Simulation summary

Ga5Al3N8 in Cm, uniaxial strain ε = -1% along [001] by DFT (PBEsol) -> unit cell dimension a 10.21 Å, b 6.323 Å, lattice constant c 7.412 Å, theoretical density 5.120 g/cm³, ⟨d_NN⟩ 1.910 Å, shortest bond length from Ga to its first coordination sphere 1.925 Å
La2PtAuAl6 in Cm by DFT (PBEsol) -> unit cell dimension a 11.61 Å, b 4.341 Å, lattice constant c 8.693 Å, theoretical density 6.796 g/cm³, ⟨d_NN⟩ 2.627 Å, lattice angle β of the conventional cell 112.0 degrees
InCuO in Cmme by DFT (PBE) -> unit cell dimension a 6.012 Å, b 8.350 Å, lattice constant c 4.461 Å, theoretical density 5.765 g/cm³, ⟨d_NN⟩ 2.027 Å
Mg2ZnO3 in P-3m1, -1% biaxial strain in the (11-20) plane by DFT (PBEsol) -> unit cell dimension a 2.979 Å, lattice constant c 7.235 Å, theoretical density 4.800 g/cm³, ⟨d_NN⟩ 2.086 Å, shortest bond length from Mg to its first coordination sphere 2.078 Å, longest center-to-vertex distance in the Mg coordination polyhedron 2.110 Å
VCuCl2F in C2/m, at 3 GPa by DFT (r2SCAN) -> unit cell dimension a 7.919 Å, b 6.690 Å, lattice constant c 6.629 Å, theoretical density 4.029 g/cm³, ⟨d_NN⟩ 2.222 Å, shortest bond length from Cu to its first coordination sphere 2.383 Å
Ge8SSe7 in Cm, -0.75% uniaxial strain along [010] by rev-vdW-DF2 -> unit cell dimension a 8.867 Å, b 7.667 Å, lattice constant c 10.96 Å, theoretical density 5.199 g/cm³, ⟨d_NN⟩ 2.558 Å, shortest bond length from Se to its first coordination sphere 2.580 Å
ScIn2GaN4 in Cmmm, uniaxial strain ε = +1.5% along [001] by DFT (PBE) -> unit cell dimension a 6.417 Å, b 12.85 Å, lattice constant c 4.664 Å, theoretical density 6.914 g/cm³, ⟨d_NN⟩ 2.223 Å, shortest bond length from N to its first coordination sphere 2.142 Å
4H-ZnS, +1.6% equibiaxial strain in (0001) by DFT (PBE) -> unit cell dimension a 3.914 Å, lattice constant c 12.49 Å, theoretical density 3.905 g/cm³, ⟨d_NN⟩ 2.367 Å, shortest bond length from S to its first coordination sphere 2.364 Å, longest center-to-vertex distance in the S coordination polyhedron 2.384 Å [measured: unstrained ZnS (4H, P63mc): a = 3.82, c = 12.48 Å; unstrained ZnS (phase not stated): density = 4.079 g/cm³ (300 K)]
γ-Y2Si2O7 by DFT (PBEsol) -> unit cell dimension a 4.708 Å, b 10.82 Å, lattice constant c 5.570 Å, theoretical density 4.073 g/cm³, ⟨d_NN⟩ 1.745 Å, lattice angle β of the conventional cell 96.00 degrees [measured: density = 4.04 g/cm³ (γ, theoretical (X-ray) density)]
NbWV2O8 in Pmmm by DFT (PBE) -> unit cell dimension a 2.925 Å, b 6.703 Å, lattice constant c 6.777 Å, theoretical density 6.332 g/cm³, ⟨d_NN⟩ 1.978 Å
BaTiO3 in Amm2 by DFT (PBE) -> unit cell dimension a 3.982 Å, b 5.808 Å, lattice constant c 5.859 Å, theoretical density 5.715 g/cm³, ⟨d_NN⟩ 2.069 Å, shortest bond length from Ba to its first coordination sphere 2.792 Å [measured: a = 3.99, b = 5.669, c = 5.682 Å (diffraction, on the paper's own axes); BaTiO3 (phase not stated): density = 6.02 g/cm³ (with 0.45 wt% Fe2O3)]
TaPt3S6Se2 in P2/m, +2% equibiaxial strain in (100) by PBE+D3(BJ) -> unit cell dimension a 5.090 Å, b 3.633 Å, lattice constant c 12.45 Å, theoretical density 8.056 g/cm³, ⟨d_NN⟩ 2.441 Å, shortest bond length from Pt to its first coordination sphere 2.395 Å
CdZn5O6 in Cm, -1.2% biaxial strain in the (100) plane by DFT-LDA -> unit cell dimension a 17.08 Å, b 3.186 Å, lattice constant c 5.558 Å, theoretical density 6.217 g/cm³, ⟨d_NN⟩ 1.953 Å, shortest bond length from O to its first coordination sphere 1.911 Å
HgAgBrI in P3m1 by PBE+D3(BJ) -> unit cell dimension a 4.174 Å, theoretical density 7.231 g/cm³, ⟨d_NN⟩ 2.895 Å, shortest bond length from Hg to its first coordination sphere 2.900 Å
Ta2W2S5Se3 in Cm, +4.5% equibiaxial strain in (100) by PBE+D3(BJ) -> unit cell dimension a 24.94 Å, b 3.428 Å, lattice constant c 5.936 Å, theoretical density 7.586 g/cm³, ⟨d_NN⟩ 2.482 Å, shortest bond length from Ta to its first coordination sphere 2.478 Å
BaSrTi2O6 in P4/mmm by DFT (PBEsol) -> unit cell dimension a 5.576 Å, lattice constant c 3.937 Å, theoretical density 5.652 g/cm³, ⟨d_NN⟩ 2.131 Å
InBNSb in P3m1, +1.2% equibiaxial strain in (0001) by DFT (r2SCAN) -> unit cell dimension a 3.664 Å, lattice constant c 6.108 Å, theoretical density 6.113 g/cm³, ⟨d_NN⟩ 1.910 Å, shortest bond length from Sb to its first coordination sphere 2.329 Å, longest center-to-vertex distance in the Sb coordination polyhedron 2.329 Å
PbSi3CGe3 in R3m, under an applied pressure of 6 GPa by DFT (r2SCAN) -> unit cell dimension a 7.465 Å, lattice constant c 9.380 Å, theoretical density 5.737 g/cm³, ⟨d_NN⟩ 2.154 Å, shortest bond length from Si to its first coordination sphere 1.971 Å, longest center-to-vertex distance in the Si coordination polyhedron 1.971 Å
Ta2MoReS8 in Cm, +1.2% equibiaxial strain in (100) by r2SCAN+D3(BJ) -> unit cell dimension a 12.27 Å, b 3.281 Å, lattice constant c 11.31 Å, theoretical density 6.651 g/cm³, ⟨d_NN⟩ 2.420 Å, shortest bond length from S to its first coordination sphere 2.388 Å
HfZrTi2N4 in R3m by DFT (PBE) -> unit cell dimension a 3.128 Å, lattice constant c 30.54 Å, theoretical density 8.115 g/cm³, ⟨d_NN⟩ 2.192 Å, shortest bond length from Zr to its first coordination sphere 2.265 Å, longest center-to-vertex distance in the Zr coordination polyhedron 2.293 Å
sulvanite-type Cu3NbS4 by DFT (PBEsol) -> unit cell dimension a 5.435 Å, theoretical density 4.260 g/cm³, ⟨d_NN⟩ 2.318 Å, shortest bond length from S to its first coordination sphere 2.305 Å, longest center-to-vertex distance in the S coordination polyhedron 2.338 Å [measured: a = 5.5 Å (X-ray diffraction)]
TaNbCo4 in P-6m2, -1.6% equibiaxial strain in (0001) by DFT (PBE) -> unit cell dimension a 4.690 Å, lattice constant c 7.827 Å, theoretical density 11.35 g/cm³, ⟨d_NN⟩ 2.479 Å, shortest bond length from Ta to its first coordination sphere 2.749 Å, longest center-to-vertex distance in the Ta coordination polyhedron 2.903 Å
ferroelectric LiTaO3 in R3c by DFT (PBEsol) -> unit cell dimension a 5.139 Å, lattice constant c 13.77 Å, theoretical density 7.463 g/cm³, ⟨d_NN⟩ 1.944 Å [measured: a = 5.159, c = 13.745 Å (powder XRD), density = 7.45 g/cm³ (3m, single crystal)]
In4AlAs5 in Cm, -3% uniaxial strain along [010] by DFT (PBEsol) -> unit cell dimension a 14.12 Å, b 4.122 Å, lattice constant c 10.46 Å, theoretical density 5.357 g/cm³, ⟨d_NN⟩ 2.552 Å, shortest bond length from In to its first coordination sphere 2.607 Å